First-principles data

[GFN1-xTB (tight binding)] W3MoS7Se (space group P3m1), -1% uniaxial strain along [1-100] (remark: doubtful): electron band mass = 1.22 mₑ
[PET-OMAD-S (machine-learned potential)] HfTa3C4 (space group Pm-3m, no. 221): average volume per atom = 11.2 A^3/atom
[MS2] Mg2CdSe2S (space group Cmc21, no. 36): calculated minimum direct band gap = 2.690 eV
[LDA] HfMo2ReS8 (space group P3m1): near-Fermi-level density of states (DOS, window half-width ≈ 0.4 eV) = 0.283 states/eV per atom, largest atomic spin magnetic moment = 0.000 μ_B
[GGA-PBEsol] NiV2O6, 2D slab, +1% in-plane biaxial strain: mean nearest-neighbour distance = 1.718 Å, height difference Δz between the highest and lowest atoms = 6.031 Å, shortest O–neighbor distance in the first coordination shell = 1.640 Å, longest O bond length in the first coordination shell = 1.787 Å
[SevenNet-0 (machine-learned potential)] FeTe (space group F-43m, no. 216) (remark: not the ground state): ΔEf = 0.22 eV atom⁻¹
[GGA-PBEsol] double perovskite Ba2ScTaO6: static dielectric constant ε0 = 41.9
[r²SCAN] niccolite (NiAs), (10-10) in-plane biaxial strain of +1%: average volume per atom = 14.2 A^3/atom [observed: unstrained NiAs (P63/mmc): volume 14.07 Å³/atom (diffraction)]